crystal & symmetry & functional & remark & result & measured \\
\hline
MoCr3Co2S8 & #166 & DFT (r2SCAN) & - & largest atomic moment 2.74 μB; magnetisation 0.28 T & - \\
CoNi3Mg2O6 & #12 & r²SCAN+U & - & largest atomic moment 2.57 μB; magnetisation 0.31 T; lead of parallel spins over the best other order -48 meV per magnetic atom & - \\
GaTa4Te4Se4 & F-43m & DFT (PBE) & - & largest atomic moment 0.06 μB; magnetisation 0.02 T; size of the spin polarisation at Fermi level 26 %; lead of parallel spins over the best other order 0.0 meV per magnetic atom & - \\
LiCdCoF6 & C2/c & r²SCAN+U & - & largest atomic moment 3.15 μB; magnetisation 0.00 T; lead of parallel spins over the best other order -2 meV per magnetic atom & - \\
RuMnSr2O6 & #87 & r²SCAN+U & - & largest atomic moment 3.24 μB; magnetisation 0.00 T; size of the spin polarisation at Fermi level 0.0 %; lead of parallel spins over the best other order -108 meV per magnetic atom & - \\
Cr2FeCa5O8 & #47 & r²SCAN+U & - & largest atomic moment 3.32 μB; magnetisation 0.00 T; lead of parallel spins over the best other order -257 meV per magnetic atom & - \\
Ru2MnTe & #225 & DFT (PBE) & - & largest atomic moment 3.68 μB; magnetisation 0.91 T; size of the spin polarisation at Fermi level 83 %; lead of parallel spins over the best other order 92 meV per magnetic atom & - \\
Co2Cr3GeN & #227 & DFT (LDA) & the magnetic order is undecided & largest atomic moment 0.45 μB; magnetisation 0.00 T; size of the spin polarisation at Fermi level 0.0 %; lead of parallel spins over the best other order -3 meV per magnetic atom & - \\
Mn4CsAsSe3 & #38 & r²SCAN+rVV10 & - & largest atomic moment 4.01 μB; magnetisation 0.00 T; lead of parallel spins over the best other order -435 meV per magnetic atom & - \\
FeCuK2F6 & #225 & DFT (r2SCAN) & - & largest atomic moment 3.88 μB; magnetisation 0.00 T; lead of parallel spins over the best other order -8 meV per magnetic atom & - \\
Sr2FeRuO6 & P-1 & r²SCAN+U & - & largest atomic moment 3.92 μB; magnetisation 0.00 T; lead of parallel spins over the best other order -67 meV per magnetic atom & - \\
CrAsO3 & #62 & r²SCAN+U & the magnetic order is undecided & largest atomic moment 2.51 μB; magnetisation 0.66 T; lead of parallel spins over the best other order 0.0 meV per magnetic atom & - \\
Y2Mn3N4 & P-1 & DFT (r2SCAN) & - & largest atomic moment 3.20 μB; magnetisation 0.00 T & - \\
Sr2FeCrO6 & I4mm & r²SCAN+U & - & largest atomic moment 3.69 μB; magnetisation 0.60 T; lead of parallel spins over the best other order 9 meV per magnetic atom & - \\
AlIrMn & #194 & DFT (r2SCAN) & - & largest atomic moment 3.74 μB; magnetisation 0.00 T; size of the spin polarisation at Fermi level 0.0 %; lead of parallel spins over the best other order -56 meV per magnetic atom & - \\
ScRhPd8 & Amm2 & DFT (PBE) & - & largest atomic moment 0.87 μB; magnetisation 0.00 T; size of the spin polarisation at Fermi level 0.0 %; lead of parallel spins over the best other order -4 meV per magnetic atom & - \\
Ga4Fe4Mn2ScGe2 & #71 & DFT (r2SCAN) & - & largest atomic moment 2.69 μB; magnetisation 0.78 T; size of the spin polarisation at Fermi level 12 %; lead of parallel spins over the best other order 37.8 meV per magnetic atom & - \\
VCrF5 & #15 & r²SCAN+U & - & largest atomic moment 2.36 μB; magnetisation 0.00 T; lead of parallel spins over the best other order -10.8 meV per magnetic atom & saturation moment per atom = 0.123 μB \\
Fe2O3 & #5 & r²SCAN+U & - & largest atomic moment 3.93 μB; magnetisation 0.00 T; lead of parallel spins over the best other order -260 meV per magnetic atom & Fe2O3 (R-3c): ordered moment = 4.22 μB (powder, for Fe, neutron diffraction); Fe2O3 (γ, maghemite, spinel, Fd-3m): saturation magnetisation = 0.503 T (298 K, approximate, bulk value) \\
Fe2TmO4 & #166 & DFT (r2SCAN) & 4f moments left out; the magnetic order is undecided & largest atomic moment 3.55 μB; magnetisation 0.00 T; size of the spin polarisation at Fermi level 0.0 % & - \\
RbTiC2O6 & #194 & r²SCAN+rVV10 & - & largest atomic moment 0.68 μB; magnetisation 0.00 T; lead of parallel spins over the best other order -4 meV per magnetic atom & - \\
cubic UO2 & - & hybrid DFT (HSE06) & - & largest atomic moment 1.71 μB; magnetisation 0.00 T; lead of parallel spins over the best other order -9 meV per magnetic atom & ordered moment = 1.82 μB (for U, neutron diffraction) \\
Pt2RhO4 & P42/mmc & DFT (r2SCAN) & the magnetic order is undecided & largest atomic moment 0.51 μB; magnetisation 0.00 T; size of the spin polarisation at Fermi level 0.0 %; lead of parallel spins over the best other order -1.1 meV per magnetic atom & - \\
MoSiSe3 & #2 & r²SCAN+rVV10 & - & largest atomic moment 1.53 μB; magnetisation 0.00 T; lead of parallel spins over the best other order -281 meV per magnetic atom & - \\